Computed values

With r2SCAN, we obtain for the V_{N}⁰ defect in Sr21B6N20 in P1 (N-rich) a defect formation enthalpy ΔHf of 0.50 eV. With r2SCAN+U+rVV10, we obtain for HgCo12Si16O41Cl8 in Cm (remark: the magnetic order is undecided) a magnetization M of 0.46 μ_B/atom. Calculations on the (111) surface of LiPtAl2 in Fm-3m with r2SCAN yield a surface formation energy of 1.27 J/m². Calculations on the Li3InSe2Cl2 (114) surface in P-4m2 with r2SCAN+rVV10 yield an IP of 6.09 eV. Calculations on RbKPdTeO5 in P2_1/m with r2SCAN yield an average volume per atom of 15.1 Å³/atom. Calculations on ScRh3Ge2 in Imma (temperature: 1600) with PET-MAD, by heating in classical dynamics yield a transition temperature Ttr for the first symmetry change of the mean structure (uMLIP molecular dynamics) of 450 K. With the study of a magnetic slab (r2SCAN), we obtain for TaMnCo2Sb2 in I-42d (face: (1 1 0)) a surface enhancement of the magnetic moment of the most magnetic element of -0.04 μ_B. With RPBE, we obtain for the Ni3P2 (001) surface in I4/mmm (slab: large) a COOH adsorption energy (RPBE) of -0.43 eV, a HCOO adsorption energy (RPBE) of -0.52 eV and a difference in adsorption energies ΔΔE_ads(COOH − HCOO) at the RPBE level of 0.09 eV. Calculations on the AgAu4 (231) surface in I4/m with r2SCAN yield a work function of 4.85 eV. With r2SCAN, we obtain for NaSr4SnSe2S2 in P2/c a heat of formation of -1.95 eV atom⁻¹. With r2SCAN, we obtain for BiCu16Hg8Si7Te31I in Cm an average volume per atom of 28.6 Å³/atom. Calculations on LiSc6RuI12 in R-3 with HSE06 yield a calculated minimum direct band gap of 1.16 eV. Calculations on HfNb3S2 in P4mm with r2SCAN+rVV10 yield an average volume per atom of 17.6 Å³/atom. Calculations on Ru3IrGa3Si2 in I4mm with r2SCAN yield a heat of formation of -0.48 eV atom⁻¹. With r2SCAN, we obtain for RbKHf4Sb4ON in P2/m a magnetization M of 0.00 μ_B/atom. With r2SCAN+rVV10, we obtain for Cs2CaHgF6 in Fm-3m an average volume per atom of 18.5 Å³/atom. Calculations on Ti6O in P-31c with r2SCAN yield an average volume per atom of 15.2 Å³/atom. Experiment gives Ti6O (P-31c) a volume of 15.49 Å³/atom (diffraction). Calculations on NaGeTaO5 in C2/c with SCAN yield a crystal density of 5.83 g/cc. Calculations on RbTa3Mo6Si18N36 in P-6 with r2SCAN yield a calculated band gap of 0.00 eV. Calculations on RuSi15C16 in P3m1 with r2SCANh yield a magnetization M of 0.00 μ_B/atom. Calculations on SiSe in C2/m with vdW-DF-cx yield an average volume per atom of 25.1 Å³/atom. With r2SCAN, we obtain for AlVMoO7 in P-1 a magnetization M of 0.00 μ_B/atom. With r2SCAN+rVV10, we obtain for In4S3 in Pnnm an average volume per atom of 25.4 Å³/atom. With r2SCANh, we obtain for Ti2Nb11B11O48 in C2 a calculated band gap of 3.97 eV.